Computed values

orthorhombic PdPt3Si4 (Amm2, no. 38) by MACE-MPA-0 (machine-learned potential) -> V/N 14.4 A^3/atom
Mo2SSe3 (P-3m1), -0.75% biaxial strain in the (0001) plane by r2SCAN+D3(BJ) -> lattice parameter a 3.241 Å, lattice constant c 25.77 Å, mass density 6.528 g/cm^3, nearest-neighbor distance averaged over all atoms 2.480 Å, d_min(Mo–first shell) 2.410 Å, longest Mo–neighbour distance in the first coordination sphere 2.521 Å
orthorhombic AlB3N4 (Imm2, no. 44), external pressure of 1 GPa by GFN1-xTB (tight binding) -> V/N 10.7 A^3/atom
hexagonal InGaTe2 (P-6m2, no. 187) by PBE+D3(BJ) -> lattice parameter a 4.182 Å, lattice constant c 17.11 Å, mass density 5.634 g/cm^3, nearest-neighbor distance averaged over all atoms 2.690 Å, d_min(Te–first shell) 2.710 Å, longest Te–neighbour distance in the first coordination sphere 2.825 Å
rhombohedral MgZnO2 (R3m, no. 160) by DFT-PBE (remark: without LO-TO splitting) -> highest phonon wavenumber at q = 0 (without LO–TO splitting) 528 1/cm
tetragonal RbScCuN2 (P-4m2, no. 115) by LAK -> DOS near E_F (about ±0.2 eV) 0.696 states/eV per atom
monoclinic Ag2ZnC4N4S4 (C2/c, no. 15) by HSE06@PBE -> calculated energy band gap 4.29 eV
VPtS2Se2, sheet by DFT-PBEsol -> DOS near E_F (about ±0.2 eV) 0.383 states/eV per atom, near-E_F spin polarization 67.80 %, largest atomic spin magnetic moment 1.190 μB
orthorhombic SnGeS2 (Pmn21, no. 31), [001], [100] shear strain component = +1.8% by DFT (LDA) -> hole effective mass m_h* harmonically averaged over directions 0.303 m0
trigonal PdAu2InSn (P3m1, no. 156), at the lattice parameters of CoAu2InSn by DFT-PBE -> nearest-neighbor distance averaged over all atoms 2.726 Å, mean bond length between the Pd site and its 6 nearest neighbours 2.842 Å
rhombohedral potassium lutetium tetrafluoride (KLuF4) (R-3m, no. 166) by DFT-PBEsol (remark: doubtful) -> nearest-neighbor distance averaged over all atoms 2.235 Å, lattice parameter a 3.865 Å
CaAg4PSb (R3m), on the lattice of SrAg4PSb by DFT-PBEsol -> DOS near E_F (about ±0.2 eV) 0.165 states/eV per atom
WMoS4, sheet, +1.5% in-plane biaxial strain by Stillinger-Weber (force field) -> E_strain 5.556 meV/atom, average in-plane stress σ_2D (+ tensile, − compressive) 2.022 N/m
trigonal potassium hexafluorotitanate (K2TiF6) (P-3m1, no. 164), [11-20], [1-100] shear strain component = +4.5% by PET-OMat-S (machine-learned potential) -> E_strain 1.753 meV/atom, shearing stress 0.787 GPa
antifluorite lithium sulfide (Fm-3m, no. 225) by PBE0 -> calculated direct band gap 5.971 eV
ZrWN2 (P-3m1) by SevenNet-l3i5 (machine-learned potential) -> Hill shear modulus 108.4 GPa, isotropic Young's modulus in the Voigt–Reuss–Hill (VRH) scheme 292.6 GPa, elastic tensor component C11 470.7 GPa, elastic tensor component C12 283.1 GPa, elastic tensor component C13 220.0 GPa, elastic tensor component C33 544.8 GPa
orthorhombic Ga5AlP6 (C222, no. 21), (001) in-plane biaxial strain of +2.4%, no out-of-plane cell relaxation by PBEsol+D3(BJ) -> conduction-band effective mass 0.31 m0
trigonal Ge2BiGaTe5 (P3m1, no. 156) by rVV10 -> E_form -0.14 eV/atom
BaSrTi2O6 (Pm), at 6 GPa by rSCAN (remark: doubtful: the cell may not be fully relaxed) -> calculated direct band gap 2.581 eV [experimental value: BaSrTi2O6 (alloy, Pm-3m): smallest direct gap 3.96 eV (film, optical transmittance)]
6H-silicon carbide, input structure in space group P63mc by PBE0 -> calculated energy band gap 3.69 eV [experimental value: band gap 3.02 eV (6H)]
cubic Ta4AlTe4Se4 (F-43m, no. 216) by DFT-r2SCAN -> mass density 7.927 g/cm^3, nearest-neighbor distance averaged over all atoms 2.557 Å, lattice parameter a 10.97 Å, mean bond length between the Al site and its 4 nearest neighbours 2.579 Å
monoclinic MgGeTe3 (Pm, no. 6) by rev-vdW-DF2 -> d_min(Te–first shell) 2.785 Å, longest Te–neighbour distance in the first coordination sphere 3.174 Å
trigonal GeSSe (P3m1, no. 156) by PBE+D3(BJ) (remark: without LO-TO splitting) -> highest phonon wavenumber at q = 0 (without LO–TO splitting) 351 1/cm
Al3BN4 (P3m1) by GW (G0W0 from PBE) -> calculated direct band gap 6.089 eV
monoclinic InGaP2 (Cm, no. 8), -0.5% isotropic strain within the (001) plane by DFT-PBEsol -> V/N 22.5 A^3/atom
SnSi3 (R3m), +1.5% biaxial strain in the (0001) plane by GFN1-xTB (tight binding) -> E_strain 4.201 meV/atom, avg. in-plane stress (+ = tension) 1.802 GPa
tetragonal HZO (HfZrO4) (P-4m2, no. 115), (001) in-plane biaxial strain of +2.4%, no out-of-plane cell relaxation by mBJ -> calculated energy band gap 5.08 eV
hexagonal boron nitride (BN) (P-6m2, no. 187) by rev-vdW-DF2 -> V/N 8.8 A^3/atom [experimental value: BN (F-43m): volume 5.91 Å³/atom (diffraction)]
TaS2, sheet by DFT-PBE -> lattice parameter a 3.339 Å, nearest-neighbor distance averaged over all atoms 2.482 Å, out-of-plane distance between the outermost atoms 3.127 Å, d_min(Ta–first shell) 2.482 Å, longest Ta–neighbour distance in the first coordination sphere 2.482 Å
cubic V3Mo2B (P4132, no. 213) by DFT-PBE -> V/N 13.3 A^3/atom
rhombohedral PbLa2TiO6 (R-3, no. 148) by DFT-PBEsol -> E_form -2.90 eV/atom
hexagonal WMoS2Se2 (P-6m2, no. 187), under uniaxial strain of -0.5% in the [1-100] direction by rev-vdW-DF2 -> V/N 19.1 A^3/atom